{"compound": "PbO", "space_group": "P4/nmm", "system": "on the lattice of SnO", "method": "DFT-LDA", "lowest zone-center optical phonon frequency (negative if imaginary) [cm^-1]": 96.83}
{"compound": "MoCrO6", "space_group": "Amm2", "system": "+2.4% (001) biaxial strain", "method": "DFT (PBEsol)", "longest Cr bond length in the first coordination shell [angstrom]": 1.789, "lattice strain perpendicular to the (001) planes [%]": -2.602}
{"compound": "strontium aluminum tantalate (Sr2AlTaO6)", "space_group": "P4/mmm", "system": "uniaxially strained by +1% along [100]", "method": "HSE06@PBE", "calculated direct band gap [eV]": 3.548}
{"compound": "Sn2ScTaO6", "space_group": "P4/mmm", "method": "MS2", "calculated bandgap energy [eV]": 1.50}
{"compound": "ZrAl3-type Pd3Tl", "system": "+1.5% (110) biaxial strain, out-of-plane dimension fixed", "method": "MS2", "energy difference ΔE with respect to the unstrained lattice [meV atom⁻¹]": 7.619, "mean in-plane stress σ∥ (positive = tensile) [GPa]": 4.941}
{"compound": "ScAl2N3", "space_group": "P6_3mc", "system": "sheared by +2.25% between the [1-100] and [11-20] axes", "method": "DFT (PBEsol)", "lowest zone-center optical phonon frequency (negative if imaginary) [cm^-1]": 74.25, "average high-frequency dielectric constant": 5.553, "zero-frequency electronic refractive index (directional average)": 2.357}
{"compound": "wurtzite gallium nitride", "system": "-0.75% (0001) biaxial strain", "method": "DFT (PBE)", "lattice strain perpendicular to the (0001) planes [%]": 0.339}
{"compound": "Na2PdMnF7", "space_group": "Imma", "method": "PBE+U", "unit-cell parameter a [angstrom]": 7.708, "b-axis length [angstrom]": 10.77, "c-axis lattice parameter [angstrom]": 7.511}
{"compound": "AlBNAs", "space_group": "R3m", "system": "at 2 GPa", "method": "rev-vdW-DF2", "average volume per atom [Å3/atom]": 12.6}
{"compound": "Nb3MoCN3", "space_group": "Pmm2", "method": "rSCAN", "density of states within about 0.2 eV of the Fermi energy [states/eV per atom]": 0.437}
{"compound": "BiNbTe4", "space_group": "Imma", "system": "-1% (010) biaxial strain", "method": "r2SCAN meta-GGA", "average volume per atom [Å3/atom]": 34.4}
{"compound": "Mg2LiNi3In2", "space_group": "P-4m2", "method": "optB88-vdW", "N(EF) [states/eV per atom]": 0.472}
{"compound": "FePdB2", "space_group": "Pmc2_1", "method": "SevenNet-l3i5 (machine-learned potential)", "remark": "doubtful: it relaxed to a cell whose proportions differ from the given one's by over 8%", "Hill-averaged shear modulus GH [GPa]": 36.66, "E_VRH [GPa]": 104.1, "Poisson's ratio (Hill)": 0.420, "vL (polycrystal) [km/s]": 5.813, "S-wave velocity of the polycrystalline material [km/s]": 2.158, "Debye temperature ΘD from the average sound velocity [K]": 342.0}
{"compound": "In2AlAs3", "space_group": "Cc", "system": "-1% (010) biaxial strain", "method": "PET-OMAD-S (machine-learned potential)", "average volume per atom [Å3/atom]": 26.0}
{"compound": "AuTe2I", "space_group": "Pmma", "system": "uniaxially strained by +1.5% along [001]", "method": "r2SCAN meta-GGA", "unit-cell parameter a [angstrom]": 12.87, "b-axis length [angstrom]": 4.085, "c-axis lattice parameter [angstrom]": 4.878, "density ρ [g/cm3]": 7.500, "mean distance to the closest neighbouring atom [angstrom]": 2.888, "shortest Au nearest-neighbour distance [angstrom]": 2.714, "observed": "AuTe2I (Pmma): a = 12.579, b = 4.056, c = 4.741 Å (diffraction, on the paper's own axes)"}
{"compound": "InBPAs", "space_group": "P3m1", "system": "-1.6% (10-10) biaxial strain", "method": "r2SCAN meta-GGA", "density of states within about 0.2 eV of the Fermi energy [states/eV per atom]": 0.032}
{"compound": "YHfZr2", "space_group": "P3m1", "method": "MACE-MPA-0 (machine-learned potential)", "lowest zone-center optical phonon frequency (negative if imaginary) [cm^-1]": 20.34}
{"compound": "InAlB2Sb4", "space_group": "Cm", "system": "-3% biaxial strain in the (001) plane, other dimensions held", "method": "TPSS", "density of states within about 0.2 eV of the Fermi energy [states/eV per atom]": 0.142}
{"compound": "SiC7", "space_group": "P-43m", "system": "+1.6% (001) biaxial strain", "method": "GFN1-xTB (tight binding)", "average volume per atom [Å3/atom]": 7.1}
{"compound": "NiMgTi2O6", "space_group": "R3", "method": "rigid-ion Morse (force field)", "bulk modulus B0 [GPa]": 169}
{"compound": "silica (SiO2)", "space_group": "I-4m2", "system": "-0.75% (100) biaxial strain", "method": "Vashishta (force field)", "average volume per atom [Å3/atom]": 20.4, "observed": "unstrained SiO2 (P3221): volume = 12.56 Å³/atom (298 K, diffraction)"}
{"compound": "tellurium (Te)", "space_group": "Pm-3m", "method": "PBE+D3", "average volume per atom [Å3/atom]": 32.1, "observed": "Te (P3121): volume = 33.99 Å³/atom (diffraction)"}
{"compound": "In4Se3S", "space_group": "Pm-3m", "system": "uniaxial strain ∥ [111]: +3%, transverse dimensions constant", "method": "r2SCAN meta-GGA", "calculated bandgap energy [eV]": 0.00}
{"compound": "NaLi2Sc3N3Cl3", "space_group": "Cm", "system": "+2.4% (010) biaxial strain", "method": "DFT (PBEsol)", "energy difference ΔE with respect to the unstrained lattice [meV atom⁻¹]": 6.638, "mean in-plane stress σ∥ (positive = tensile) [GPa]": 2.874}
{"compound": "tin diselenide (SnSe2)", "system": "two-dimensional structure, at the lattice parameters of ZrSe2", "method": "PBE0@PBE", "calculated bandgap energy [eV]": 2.00}
{"compound": "AuInSe2", "space_group": "P3m1", "method": "r2SCAN meta-GGA", "average volume per atom [Å3/atom]": 28.7}
{"compound": "Tl2ClI", "space_group": "R-3m", "system": "at the lattice parameters of K2ClI", "method": "HSE06@PBE", "calculated bandgap energy [eV]": 2.01}
{"compound": "cubic lanthanum trihydride", "system": "uniaxially strained by -1% along [110]", "method": "DFT (PBE)", "remark": "without LO-TO splitting", "highest-frequency Γ mode without LO–TO splitting [cm^-1]": 941}
{"compound": "Sn4S2SeTe", "space_group": "Pm", "system": "-1.5% (001) biaxial strain, out-of-plane dimension fixed", "method": "DFT-LDA", "remark": "doubtful: the gap is so narrow that the bands may be crossed or inverted", "calculated direct band gap [eV]": 0.499}
{"compound": "BiSbTe3", "space_group": "R3m", "system": "-0.75% (0001) biaxial strain", "method": "PBE+D3(BJ)", "lowest zone-center optical phonon frequency (negative if imaginary) [cm^-1]": 46.61}
{"compound": "Zr3Si3N8", "space_group": "R3", "method": "DFT-LDA", "effective mass of electrons [m_0]": 1.14}
{"compound": "VMoN2", "space_group": "Pmm2", "method": "DFT (PBEsol)", "density ρ [g/cm3]": 7.917, "mean distance to the closest neighbouring atom [angstrom]": 2.096, "unit-cell parameter a [angstrom]": 2.722, "b-axis length [angstrom]": 2.795, "c-axis lattice parameter [angstrom]": 4.822, "average of the 6 shortest interatomic distances from the V site [angstrom]": 2.089}